DFT results

cubic Cs2 F6 In1 Ni1 (Fm-3m, cubic) by r2SCAN → largest local spin magnetic moment μ_spin 1.650 μ_B
NiAs-type MnSe, +1% strain applied along the [1-100] axis by PBE → largest local spin magnetic moment μ_spin 4.060 μ_B, energy difference ΔE with respect to the unstrained lattice 0.400 meV atom⁻¹, σ_uniaxial (tensile > 0) 0.741 GPa
tetragonal Bi2 Cl1 O4 Pr1 (P4/mmm, tetragonal) by HSE06 → largest local spin magnetic moment μ_spin 1.804 μ_B
hexagonal Li2 Ni3 O8 W1 (P6₃mc, hexagonal) by PBE+U → largest local spin magnetic moment μ_spin 1.510 μ_B
rhombohedral Ba2 La1 O6 Ru1 (R-3, rhombohedral), under 10 GPa pressure by WC → largest local spin magnetic moment μ_spin 1.491 μ_B; vs measured: Ba2 La1 O6 Ru1 (P-1) at ambient pressure: ordered moment = 1.96 μB (powder, for Ru, neutron diffraction)
trigonal Cr2 S1 Se1 (P3m1, trigonal), in the Mn₂SSe lattice by HSE06 → largest local spin magnetic moment μ_spin 3.838 μ_B
hexagonal Cu1 Eu5 Sb3 (P6₃/mcm, hexagonal) by PBE+U → largest local spin magnetic moment μ_spin 6.750 μ_B
monoclinic Fe1 P1 S3 (C2/m, monoclinic), (001) biaxial strain, ε = +2.4% by r2SCAN (remark: not the ground state) → largest local spin magnetic moment μ_spin 3.340 μ_B; vs measured: unstrained Fe1 P1 S3 (monoclinic layered, C2/m): ordered moment = 4.52 μB (single crystal, for Fe, 2 K, single-crystal neutron diffraction)
rhombohedral Ag1 Cr1 Te2 (R3m, rhombohedral) by revPBE+U → largest local spin magnetic moment μ_spin 3.625 μ_B
cubic Fe4 Li1 Mn3 O12 (Im-3, cubic) by PBE+U → largest local spin magnetic moment μ_spin 4.160 μ_B
monoclinic Nb1 O4 Ti1 (P2₁/c, monoclinic) by revTPSS → largest local spin magnetic moment μ_spin 0.440 μ_B
tetragonal Fe1 Nb1 O4 (I-4m2, tetragonal) by vdW-DF-C09 (remark: not the ground state) → largest local spin magnetic moment μ_spin 3.785 μ_B